Crystal & Symmetry & Case & Theory & Remark & Result & expt. \\
\hline
wurtzite InSb & P6$_{3}$mc & -1% (10-10) biaxial strain & PET-MAD-S 1.6 (machine-learned potential) & - & strain energy E$_{s}$ 1.602 meV/atom; mean in-plane normal stress in the tension-positive convention -0.781 GPa & - \\
hexagonal BaTaS$_{3}$ & P6$_{3}$/mmc & - & r²SCAN & - & V/N 23.7 Å³ per atom & volume 23.31 Å³/atom (diffraction) \\
orthorhombic AlGa$_{2}$PAs$_{2}$ & Imm2 & - & GGA-PBE & - & conduction-band effective mass 0.07 m₀ & - \\
monoclinic NiAlF$_{5}$ & C2/m & - & GGA-PBEsol & - & lattice parameter along the a axis 7.049 Å; b-axis lattice constant 7.381 Å; c-axis length 3.500 Å; ρ 3.796 g/cm^3; average nearest-neighbor distance 1.810 Å; β (conventional cell) 119.8 degrees & - \\
monoclinic HfGeSiO$_{6}$ & P2 & - & WC & - & theoretical lowest direct bandgap 4.550 eV & - \\
orthorhombic Mn$_{2}$FePd$_{3}$ & Cmmm & strained +1.8% in shear between [100] and [001] & DFT-LDA & - & average nearest-neighbor distance 2.602 Å; smallest first-neighbour distance of iron 2.602 Å; first-shell Fe bond distance (max.) 2.676 Å & - \\
C & - & nanosheet, +0.8% in-plane biaxial strain & GGA-PBEsol & - & minimum optical phonon frequency ω$_{min}$ at the Γ point (imaginary modes negative) 879.3 cm^-1 & - \\
rhombohedral Ga$_{7}$Te$_{10}$ & R32 & (0001) plane strained biaxially by +2%, remaining dimensions unchanged & GGA-PBE & - & average nearest-neighbor distance 2.641 Å; smallest first-neighbour distance of tellurium 2.586 Å; first-shell Te bond distance (max.) 2.736 Å & - \\
monoclinic GeSi$_{3}$O$_{8}$ & C2 & +1.6% (001) biaxial strain & PBE+D3(BJ) & - & conduction-band effective mass 0.59 m₀ & - \\
orthorhombic HfSiO$_{4}$ & Cmmm & strained +3% in shear between [010] and [100] & GW (G₀W₀@PBE) & - & theoretical lowest direct bandgap 3.862 eV & - \\
trigonal SnHg$_{2}$SeTe$_{2}$ & P-3m1 & - & TPSS & doubtful: it includes the strain energy of another functional's geometry & ΔE$_{f}$ -0.15 eV atom⁻¹ & - \\
CdSeO4 & Cmcm & on the lattice of MgSeO4 & PBE+D3(BJ) & - & theoretical VBM–CBM gap 2.15 eV & - \\